DFT results

| Compound | Space group | Case | Theory | Remark | Result | lab value |
|---|---|---|---|---|---|---|
| Cs2CuNbSe4 | Fddd | - | optB86b-vdW | - | volume 33 Å³/atom | volume 33.39 Å³/atom (293 K, diffraction) |
| dipotassium magnesium dicarbonate | R3̄m | - | SCAN | - | lattice constant a 5.131 Å; lattice constant c 17.071 Å | a = 5.154, c = 17.288 Å (single crystal, synchrotron single-crystal XRD) |
| OsGe2 | C2/m | - | optB88-vdW | - | lattice constant a 9.096 Å; lattice constant b 3.150 Å; lattice constant c 7.766 Å; cell angle β 119.24 degrees | - |
| cesium yttrium cadmium selenide (CsYCdSe₃) | Cmcm | - | vdW-DF3-opt2 | - | formation energy -1.4 eV/atom | - |
| silver palladium oxide (Ag₂PdO₂) | Immm | - | r²SCAN+D4 | - | formation energy -0.3 eV/atom | - |
| dicalcium ferrite | Pnma | - | LAK | - | isotropic shear modulus 59.1 GPa; isotropic Young's modulus 155 GPa; isotropic Poisson's ratio 0.308; elastic constant C11 208 GPa; elastic constant C12 92.0 GPa; elastic constant C13 93.8 GPa | - |
| α-disodium tetraborate | - | - | HSE06+D3 | - | theoretical least direct gap 6.55 eV | - |
| D022 TaPd₃ | - | on the r2SCAN structure | RPA | - | cohesive energy 5.22 eV per atom | - |
| antifluorite disodium telluride | - | - | MS2 | - | volume 32 Å³/atom | volume 32.42 Å³/atom (diffraction) |
| α-scandium | - | - | revPBE | - | magnetic moment 0.4 μB/atom | - |
| silicon hexaboride | Pm3̄m | - | vdW-DF3-opt2 | from a calculation that gave no moduli | elastic constant C11 408 GPa; elastic constant C12 24.5 GPa; elastic constant C13 24.5 GPa; elastic constant C33 408 GPa; elastic constant C44 -8.4 GPa; elastic constant C66 -8.4 GPa | - |
| rock-salt AgBr | Fm-3m | - | r²SCANh | - | elastic constant C33 65.1 GPa; elastic constant C44 7.9 GPa; elastic constant C66 7.9 GPa | C44 7.2 GPa (single crystal, 293 K, ultrasonic) |
| PdSn2 | I41/acd | - | B3LYP | - | formation energy -0.3 eV/atom | formation enthalpy -150 kJ/mol (at 300 K, by direct drop calorimetry) |
| Ca₅(BO₃)₃F | Cm | - | PBE+D3 | - | formation energy -3.1 eV/atom | - |
| half-Heusler HfCoSb | - | - | LAK | - | volume 19 Å³/atom | - |
| silver molybdenum oxide (Ag₆Mo₁₀O₃₃) | P1̄ | - | DFT-HSE06 | it relaxed far from the starting structure | volume 14 Å³/atom | volume 13.71 Å³/atom (diffraction) |
| zinc orthosilicate-I | - | - | HSEsol | - | volume 12 Å³/atom | volume 12.52 Å³/atom (diffraction) |
| orthorhombic gadolinium ferrite | - | - | r²SCANh | - | bulk modulus 197 GPa | bulk modulus 182.9 GPa (orthorhombic perovskite, single crystal, high-pressure single-crystal X-ray diffraction) |
| zinc selenite | Pbca | - | vdW-DF-cx | - | volume 13 Å³/atom | volume 13.40 Å³/atom (diffraction) |
| cerium monosulfide | Fm3̄m | - | revPBE | in its own antiferromagnetic order | magnetic moment 0.0 μB/atom | - |
| B2 caesium iodide | - | - | r²SCAN0 | - | bulk modulus 12 GPa | bulk modulus 12.4 GPa (298 K, adiabatic) |
| Heusler Ni₂HfAl | Fm3̄m | - | DFT-r2SCAN | - | spin moment of Ni 0.00 μB | - |
| chalcopyrite cadmium tin diarsenide | - | - | r²SCANh | - | elastic constant C33 78.4 GPa; elastic constant C44 37.0 GPa; elastic constant C66 35.5 GPa | - |
| ferruccite (NaBF4) | Cmcm | - | SCAN | - | lattice constant a 6.725 Å; lattice constant b 6.020 Å; lattice constant c 6.719 Å | a = 6.842, b = 6.272, c = 6.795 Å (293 K, synchrotron powder XRD, on the paper's own axes) |